{"formula": "AlB2-type vanadium diboride", "sg": "P6/mmm, no. 191", "case": "(11-20) surface plane, thickness t = 7.5 Å", "experiment": "VB2 (P6/mmm): work function 3.88 eV (probably effective work function, thermionic emission)", "xc": "DFT (LDA)", "work function Φ [eV]": 5.6}
{"formula": "Ga3AlAs4", "sg": "P3m1, no. 156", "case": "(11-20) surface plane, thickness t = 4.0 Å", "experiment": "Ga0.75Al0.25As (alloy, F-43m): band gap 1.81 eV (film, 300 K, direct, reflectivity)", "xc": "HSE06@PBE", "calculated band gap [eV]": 2.6}
{"formula": "LaSiGeTaO8", "sg": "I-4m2", "xc": "MACE-MPA-0 (machine-learned potential)", "modulus of rigidity (Hill average) [GPa]": 45.88, "Young's modulus (Voigt–Reuss–Hill average) [GPa]": 125.7, "c11 [GPa]": 262.0, "c12 [GPa]": 56.77, "c13 [GPa]": 113.0, "c33 [GPa]": 437.9}
{"formula": "Sc2TiSiO7", "sg": "Cm", "case": "(010) surface, 4.4 Å film", "xc": "DFT-PBE", "conduction band minimum below the vacuum level [eV]": 2.2}
{"formula": "Al5AsSb4", "sg": "R3m, no. 160", "xc": "DFT-PBEsol", "harmonic average of the effective mass of holes over crystal directions [m_e]": 0.182}
{"formula": "GaAl4Sb5", "sg": "R3m, no. 160", "case": "Ga_i^{0}, 40-atom host supercell, chemical potentials taken from the elemental phases", "xc": "MACE-MPA-0 (machine-learned potential)", "energy of formation [eV]": 1.2}
{"formula": "Ca3VCAs2", "sg": "P-6m2", "case": "neutral As vacancy, 28-atom cell, from the pure elements", "xc": "MACE-MPA-0 (machine-learned potential)", "energy of formation [eV]": 0.5}
{"formula": "ferroelectric sodium nitrite", "experiment": "a = 3.642, b = 5.375, c = 5.653 Å (diffraction, on the paper's own axes), density 2.168 g/cm³ (body-centered orthorhombic)", "xc": "DFT-PBEsol", "lattice constant a [Å]": 3.556, "b-axis length [Å]": 5.411, "cell parameter along the c axis [Å]": 5.519, "calculated density [g/cm3]": 2.158, "mean nearest-neighbour (NN) spacing [Å]": 1.562, "shortest interatomic distance [Å]": 1.260}
{"formula": "HfSe2 (hafnium diselenide)", "sg": "P6_3/mmc, no. 194", "case": "free-standing 2D crystal, 2 monolayers", "xc": "PBE+D3(BJ)", "cleavage energy [J/m^2]": 0.4}
{"formula": "Ca2SeTe", "sg": "R3m", "case": "(11-20) surface, 9.5 Å film", "xc": "PET-OMat-S+D3(BJ) (machine-learned potential)", "surface formation energy [J/m^2]": 0.5}
{"formula": "WMo2", "sg": "P-3m1, no. 164", "case": "Cr_W, Cr doping level: 11.1%", "xc": "LDA (VWN)", "DOS within ~0.4 eV of E_F [states/eV per atom]": 0.650}
{"formula": "Cd3Zn2S2Se3", "sg": "Cm", "xc": "DFT-PBE", "formation enthalpy [eV atom⁻¹]": -0.7}
{"formula": "Ta3WGe4Si4", "sg": "Cm", "xc": "DFT-PBEsol", "calculated band gap [eV]": 0.0}
{"formula": "Mo2N (dimolybdenum nitride)", "sg": "R-3m, no. 166", "case": "(10-11) surface plane, thickness t = 9.8 Å", "xc": "MACE-MPA-0 (machine-learned potential)", "surface formation energy [J/m^2]": 1.7}
{"formula": "HfTiMo2Si4", "sg": "C2/m, no. 12", "case": "Mo_Ti^{0}, 32-atom host supercell, chemical potentials taken from the elemental phases", "xc": "DFT-r2SCAN", "energy of formation [eV]": 1.0}
{"formula": "BaZnO2", "sg": "P3121", "xc": "DFT-PBEsol", "formation enthalpy [eV atom⁻¹]": -2.2}
{"formula": "WMo2VS8", "sg": "Pmm2, no. 25", "case": "neutral vanadium-on-molybdenum antisite (site 2 of 2), 24-site supercell", "xc": "PBE+D3(BJ)", "remark": "doubtful", "DOS within ~0.4 eV of E_F [states/eV per atom]": 0.362}
{"formula": "MoSSe", "sg": "Cm, no. 8", "case": "free-standing 2D crystal, 5 monolayers", "xc": "MACE-MPA-0+D3(BJ) (machine-learned potential)", "cleavage energy [J/m^2]": 0.6}
{"formula": "InCu3O2", "sg": "R-3m", "case": "Pb substituting for Cu, 8.33% Pb", "xc": "DFT-PBEsol", "lattice constant a [Å]": 5.957, "cell parameter along the c axis [Å]": 9.424, "average bond length at the dopant site (2 nearest neighbors) [Å]": 2.474, "per-atom volume change ΔV/V_0 [%]": 0.316}
{"formula": "Mg2Pb (magnesium plumbide)", "sg": "Fm-3m, no. 225", "case": "(111) surface plane, thickness t = 15.9 Å", "xc": "DFT-r2SCAN", "calculated smallest valence-to-conduction band gap at the same k-point [eV]": 0.301}
{"formula": "chalcopyrite magnesium germanium phosphide", "case": "(110) surface plane, thickness t = 8.2 Å", "xc": "DFT-PBE", "ionization potential [eV]": 5.4}
{"formula": "Co2NiSi6", "sg": "Immm, no. 71", "case": "(001) surface plane, thickness t = 16.8 Å", "xc": "DFT (LDA)", "mean nearest-neighbour (NN) spacing [Å]": 2.280, "geometric slab thickness excluding atomic radii [Å]": 15.04, "shortest interatomic distance [Å]": 2.243}
{"formula": "CuInSSe", "sg": "Pmm2", "case": "neutral In vacancy, 32-atom cell, from the pure elements", "xc": "MS2", "remark": "doubtful: it includes the strain energy of another functional's geometry", "energy of formation [eV]": 2.5}
{"formula": "CuZnSTe", "sg": "R3m", "xc": "DFT-r2SCAN", "average volume per atom [A^3/atom]": 22}
{"formula": "ZrSn3Se8", "sg": "P-3m1, no. 164", "xc": "DFT (LDA)", "remark": "doubtful: the gap is so narrow that the bands may be crossed or inverted", "calculated band gap [eV]": 0.0}
{"formula": "Rb2S (rubidium sulfide)", "case": "(111)-oriented film, around 9 angstroms thick, outermost rubidium swapped out for potassium", "xc": "PBEsol+SOC", "conduction band minimum below the vacuum level [eV]": 1.4}
{"formula": "SnSb2Se2Te2", "sg": "R3m, no. 160", "case": "In_Sn, 1/4 substitution", "xc": "rVV10", "calculated ε(lowest unoccupied) − ε(highest occupied) [eV]": 0.000}
{"formula": "CsGeBr2Cl", "sg": "Cm, no. 8", "case": "(010) surface plane, thickness t = 4.0 Å", "xc": "DFT-r2SCAN", "mean nearest-neighbour (NN) spacing [Å]": 2.642, "geometric slab thickness excluding atomic radii [Å]": 3.683, "shortest interatomic distance [Å]": 2.319}
{"formula": "CuPt-type InAlP2", "case": "(11-20) surface plane, thickness t = 8.1 Å", "xc": "MACE-MPA-0 (machine-learned potential)", "surface formation energy [J/m^2]": 0.6}
{"formula": "Ge3Si3N8", "sg": "Imm2, no. 44", "case": "V_Ge^{0} (4-fold site), 28-site supercell", "xc": "DFT-PBEsol", "remark": "doubtful", "net magnetic moment of the simulation cell (spin only) [μB]": 0.125, "highest spin magnetic moment among all atomic sites [μB]": 0.019}
{"formula": "PdTa2S5Se", "sg": "Cm, no. 8", "case": "free-standing 2D crystal, 1 monolayer", "xc": "rVV10", "remark": "doubtful: it includes the strain energy of another functional's geometry", "formation enthalpy [eV atom⁻¹]": -0.8}
{"formula": "alpha-hafnium nitride bromide", "experiment": "volume 21.12 Å³/atom (diffraction)", "xc": "PBE+D3(BJ)", "average volume per atom [A^3/atom]": 21}